* Cu2PF (R-3m), at 2 gigapascals: DFT-PBEsol lattice constant a 2.985 Å, unit cell dimension c 18.56 Å, density ρ 6.161 g/cm³, avg. NN distance rNN 2.313 Å, shortest P–neighbor distance in the first coordination shell 2.310 Å, maximum distance from P to its first-shell neighbors 2.310 Å
* rhombohedral antimony, at 4 gigapascals: DFT-PBEsol lattice constant a 4.259 Å, unit cell dimension c 10.58 Å, density ρ 7.300 g/cm³, avg. NN distance rNN 2.909 Å, shortest Sb–neighbor distance in the first coordination shell 2.909 Å, maximum distance from Sb to its first-shell neighbors 2.909 Å [experimental value: Sb (R-3m) at ambient pressure: density = 6.6 g/cm³ (specific gravity); Sb (rhombohedral, R-3m) at ambient pressure: a = 4.308 Å (hexagonal axes)]
* rock salt yttrium nitride (Fm-3m): DFT-PBE atomic volume 14.7 Å^3/atom [experimental value: volume = 14.50 Å³/atom (diffraction)]
* Mg2CdZnO4 (R-3m): RPBE lowest q = 0 optical phonon frequency ν_opt (minus sign if imaginary) 80.44 cm⁻¹
* tellurium (Te) (Pm-3m), -0.75% isotropic strain within the (110) plane: MS2 DOS near EF (about ±0.2 eV) 0.547 states/eV per atom, total energy per atom referenced to zero strain 1.049 meV/atom, direction-averaged in-plane stress σip (positive for tension) -0.530 GPa
* Fe2CoPd5 (P4/mmm), -0.75% isotropic strain within the (100) plane: DFT-PBEsol atomic volume 13.3 Å^3/atom
* Ba2PbSnO6 (P4/mmm): SevenNet-0 (machine-learned potential) atomic volume 15.6 Å^3/atom
* Co2NiSi6 (Immm): DFT-PBEsol lattice constant a 3.776 Å, length of lattice vector b 5.340 Å, unit cell dimension c 11.31 Å, density ρ 5.024 g/cm³, avg. NN distance rNN 2.303 Å, shortest Si–neighbor distance in the first coordination shell 2.297 Å
* BaZnAsF (P4/nmm), -2.4% uniaxial strain parallel to [100]: DFT-r2SCAN unit cell dimension c 9.665 Å, density ρ 5.813 g/cm³, avg. NN distance rNN 2.582 Å, shortest F–neighbor distance in the first coordination shell 2.617 Å, maximum distance from F to its first-shell neighbors 2.635 Å, mean lateral strain ε_lat 0.649 % [experimental value: unstrained BaZnAsF (tetragonal ZrCuSiAs-type, P4/nmm): a = 4.238, c = 9.528 Å (300 K, powder XRD)]
* Cd3ZnSe4 (P3m1): PW91 directionally averaged hole effective mass (harmonic mean) 0.202 m0
* double perovskite cesium sodium indium chloride, (001) biaxial strain, ε∥ = +1.6%, ε⊥ = 0: optB88-vdW (remark: doubtful) directionally averaged hole effective mass (harmonic mean) 1.715 m0
* rock salt barium telluride: DFT-PBE bulk modulus K 29 GPa [experimental value: bulk modulus = 29.4 GPa]